Simulation summary

Measurements on unstrained NaI (Fm-3m) find a static permittivity of 7.3. At the DFT (PBEsol) level, rock-salt NaI (-1.2% equibiaxial strain in (001)) shows a static dielectric constant of 7.
According to MACE-MPA-0 (machine-learned potential), the Ni-Au-Ag compound Ni3AuAg2 (P-3m1, #164) has a volume of 14 Å³ per atom.
According to PET-OMAD-S (machine-learned potential), Na2LiF3 (sodium lithium fluoride) (P-3m1, #164) (-1% equibiaxial strain in (0001)) (remark: without LO-TO splitting) has a highest zone-center phonon frequency of 504 cm⁻¹.
According to rev-vdW-DF2, CdSnS2 (cadmium tin sulfide) (P4mm, #99) (external pressure of 0.5 GPa) has a lattice constant a of 5.016 Å, a lattice constant c of 3.796 Å, a density of 5.133 g/cm³, a mean distance to the nearest neighbour of 2.643 Å, a shortest distance from Sn to its first shell of neighbours of 2.814 Å and a longest distance from Sn to its first shell of neighbours of 2.814 Å.
At the PBE+D3(BJ) level, ordered MoS0.5SeTe0.5 (P3m1, #156) (+1.5% equibiaxial strain in (0001)) shows a lattice constant a of 3.348 Å, a lattice constant c of 12.71 Å, a density of 6.858 g/cm³, a mean distance to the nearest neighbour of 2.532 Å, a shortest distance from Te to its first shell of neighbours of 2.714 Å and a longest distance from Te to its first shell of neighbours of 2.714 Å.
In experiments on Cs2TlVF6 (Fm-3m), the density is 5.38 g/cm³ (elpasolite, powder) and a = 9.234 Å (diffraction). According to DFT (PBE), Cs2TlVF6 (cesium thallium vanadium fluoride) (Fm-3m, #225) has a density of 5.120 g/cm³, a mean distance to the nearest neighbour of 2.318 Å, a lattice constant a of 9.375 Å and a mean distance from the V site to its 6 nearest neighbours of 1.970 Å.
According to DFT-LDA, TaNbCo6 (P4/mmm) (+2% uniaxial strain along [100], other dimensions held) has a density of states within about 0.2 eV of the Fermi level of 1.038 states/eV per atom, an energy relative to the unstrained cell of 6.622 meV/atom and a uniaxial stress, positive in tension of 8.489 GPa.
According to optB88-vdW, KScN2I2 (P4/mbm, #127) has a lowest optical phonon at the zone centre (negative if imaginary) of -69.59 cm⁻¹.
At the DFT (PBEsol) level, RhAl3 (Pm-3m) (-2% uniaxial strain along [111]) shows a volume of 14 Å³ per atom.
According to DFT (PBE), MgO (Fm-3m) (at 1.5 GPa) has a mean electron effective mass of 0.34 electron masses.
At the DFT (PBE) level, GaBi (F-43m) (on the lattice of GaSb) shows a bulk modulus of 59 GPa.
At the DFT (PBE) level, Ti3VO8 (titanium vanadium oxide) (P-4m2, #115) (external pressure of 2.5 GPa) shows a volume of 11 Å³ per atom.
Experimentally, SnO2 (P42/mnm) has a volume of 11.92 Å³/atom (diffraction). According to DFT (PBEsol), SnO2 (I-42d) has a volume of 22 Å³ per atom.
At the DFT-LDA level, ordered InGa0.5Al0.5O3 (Cm, #8) shows a mean electron effective mass of 0.23 electron masses.
In the lab, unstrained LiZnP (F-43m) shows a band gap of 2.04 eV (optical measurement at room temperature). According to DFT (PBEsol), LiZnP (lithium zinc phosphide) (F-43m, #216) (+1% uniaxial strain parallel to [001]) has a calculated band gap of 1.1 eV.
At the MACE-MPA-0 (machine-learned potential) level, the Ru-Co-Ni compound Ru5Co4Ni (P4/mmm, #123) shows a volume of 13 Å³ per atom.
At the DFT-LDA level, PdNiGe2 (palladium nickel germanide) (Pmn2_1, #31) (-1% uniaxial strain parallel to [001]) shows a calculated band gap of 0.0 eV.
At the DFT (PBEsol) level, Ta2Nb3MoC6 (tantalum niobium molybdenum carbide) (P3m1, #156) shows a formation energy of -0.5 eV per atom.
Experimentally, Pd2CuSn (cabriite) has a density of 10.7 g/cm³. At the DFT (r2SCAN) level, the Pd-Cu-Sn compound Pd2CuSn (P-6m2, #187) shows a density of 9.106 g/cm³, a mean distance to the nearest neighbour of 2.618 Å, a lattice constant a of 3.871 Å, a lattice constant c of 5.552 Å and a mean distance from the Pd site to its 8 nearest neighbours of 2.667 Å.
As measured, ZrS2 (P-3m1) has a formation enthalpy of -573 kJ/mol (powder, assessed value from the OECD NEA thermochemical review). At the WC level, ZrS2 (zirconium sulfide) (Pca2_1, #29) (remark: doubtful: it includes the strain energy of another functional's geometry) shows a formation energy of -1.5 eV per atom.
According to DFT (PBE), Ba2CuS3 (barium copper sulfide) (P-6, #174) has a volume of 36 Å³ per atom.
According to SevenNet-0 (machine-learned potential), zinc-blende SiGe (F-43m) has a volume of 22 Å³ per atom.
According to DFT (PBE), ordered PbHf0.5Ti0.5O3 (Amm2, #38) (remark: doubtful) has a lattice constant b of 8.059 Å and a mean distance from the Hf site to its 5 nearest neighbours of 2.063 Å.
At the PET-MAD-S 1.6+D3(BJ) (machine-learned potential) level, BiSbSeTe2 (R3m, #160) (external pressure of 6 GPa) (remark: without LO-TO splitting) shows a highest zone-center phonon frequency of 187 cm⁻¹.
At the DFT (PBEsol) level, WTi3CN3 (P3m1, #156) (+0.5% uniaxial strain parallel to [11-20]) shows a density of states within about 0.2 eV of the Fermi level of 0.665 states/eV per atom.
According to DFT (r2SCAN), TaNb2P3 (tantalum niobium phosphide) (I4/mmm, #139) has a density of 7.852 g/cm³, a mean distance to the nearest neighbour of 2.494 Å, a lattice constant a of 3.575 Å, a lattice constant c of 15.22 Å and a mean distance from the P site to its 6 nearest neighbours of 2.532 Å.
According to DFT-LDA, ReSeO6 (P6/mmm) has a volume of 14 Å³ per atom.
According to DFT (PBE), VMo2CrN4 (vanadium molybdenum chromium nitride) (P-3m1, #164) (remark: doubtful: it includes the strain energy of another functional's geometry) has a formation energy of -0.6 eV per atom.
Experiment gives Nb3Ga (Pm-3n) a = 5.17 Å (annealed). According to DFT (PBE), A15 Nb3Ga has a density of 8.322 g/cm³, a mean distance to the nearest neighbour of 2.667 Å, a lattice constant a of 5.181 Å and a mean distance from the Ga site to its 12 nearest neighbours of 2.896 Å.
According to DFT (PBEsol), ferroelectric orthorhombic HfO2 (-1.6% uniaxial strain parallel to [010]) has an energy relative to the unstrained cell of 2.835 meV/atom and a uniaxial stress, positive in tension of -5.122 GPa.
At the DFT (PBEsol) level, SnPbSeTe (P4/mmm, #123) (+3% uniaxial strain parallel to [001]) shows a mean transverse strain of -0.155 %.
According to DFT (PBEsol), the Au-Cu compound AuCu6 (R-3m, #166) has a density of states within about 0.2 eV of the Fermi level of 0.301 states/eV per atom.